First-principles data

| Formula | Symmetry | Case | Method | Remark | Result | observed |
|---|---|---|---|---|---|---|
| barium hafnium titanium oxide (Ba3HfTi2O9) | Pmm2 | - | r²SCAN | - | length of lattice vector a 4.061 Å; length of lattice vector b 12.07 Å; c lattice constant 4.131 Å; ρ 6.806 g/cm³; mean distance to the closest neighbouring atom 2.124 Å | - |
| Fe4AsP | P21/m | in the ferromagnetic phase | WC | - | density of states within about 0.4 eV of the Fermi energy 1.014 states/eV per atom; spin polarization near EF -52.10 %; max. atomic spin moment ms 2.342 Bohr magnetons | - |
| MoWS2Se2 | P-6m2 | +0.75% biaxial strain in the (0001) plane | GW (G₀W₀@PBE) | doubtful | calculated E_gap 1.54 eV | MoWS2Se2 (alloy, P63/mmc): optical gap = 1.74 eV (nanostructure, UV-Vis absorbance) |
| Sr2VNbO6 | P4/mmm | -2.25% biaxial strain in the (001) plane | GGA-PBE | - | relative change in the (001) interplanar spacing 1.383 % | - |
| Ga3P2Sb | I-4m2 | - | LDA (VWN) | - | calculated Eg^dir 0.356 eV | Ga3P2Sb (alloy, F-43m): band gap = 1.65 eV (film) |
| niobium arsenide (NbAs) | I41md | - | GGA-PBE | - | volume per atom 17.9 Å³/atom | volume = 17.39 Å³/atom (diffraction) |
| ScGaSi2O7 | C2 | - | GGA-PBE | - | hole conductivity effective mass (directional harmonic mean) 2.198 mₑ | - |
| zirconium molybdenum niobium nitride (Zr2MoNb2N5) | R3m | - | GGA-PBEsol | - | ρ 8.177 g/cm³; mean distance to the closest neighbouring atom 2.200 Å; length of lattice vector a 3.144 Å; c lattice constant 38.01 Å; average distance from the Mo site to its 6 nearest neighbors 2.180 Å | - |
| CdZn3S2Te2 | P-4m2 | (001)-plane biaxial strain: +0.8% | CHGNet 0.3.0 (machine-learned potential) | doubtful: it relaxed to a cell whose proportions differ from the given one's by over 8% | energy relative to the unstrained structure 0.287 meV per atom; average in-plane stress (tensile positive) 0.220 GPa | - |
| rhenium iron arsenide (ReFeAs) | P-62m | under an applied pressure of 7.5 GPa | GGA-PBE | - | change in cell volume -2.785 % | - |
| HfSSe | C2/m | +3.6% shear deformation between [010] and [100] | PET-OMat-S+D3(BJ) (machine-learned potential) | - | wavenumber of the lowest-lying optical phonon at the Brillouin zone centre (negative if imaginary) 54.16 cm^-1 | - |
| ScGe2SbS5 | P3m1 | (0001)-plane biaxial strain: +1% | rev-vdW-DF2 | - | relative change in the (0001) interplanar spacing -0.727 % | - |
| lead strontium zirconium oxide (PbSrZr2O6) | Fm-3m | using the PbSrTi2O6 cell parameters | GGA-PBEsol | - | calculated E_gap 3.43 eV | - |
| GeSb2Te4 | R3m | (0001)-plane biaxial strain: -3% | rev-vdW-DF2 | - | energy relative to the unstrained structure 13.47 meV per atom; average in-plane stress (tensile positive) -2.153 GPa | - |
| aluminum tantalum selenide (AlTaSe4) | P2/m | using the GaTaSe4 cell parameters | PBE+D3(BJ) | - | density of states within about 0.2 eV of the Fermi energy 0.234 states/eV per atom | - |
| GaS | P63mc | - | HSE06@PBE | - | calculated E_gap 2.23 eV | GaS (β): band gap = 2.5 eV (indirect) |